DFT-PBEsol run on SnGePBr, sheet finished: average in-plane Young's modulus Y2D = 64.20 N/m
HSE06@PBE run on CdZnSe2 (space group R3m) finished: calculated lowest direct bandgap = 1.425 eV; vs experimental value: CdZnSe2 (alloy, F-43m): band gap = 2.1 eV (experimental value quoted from Adachi's 2009 compilation)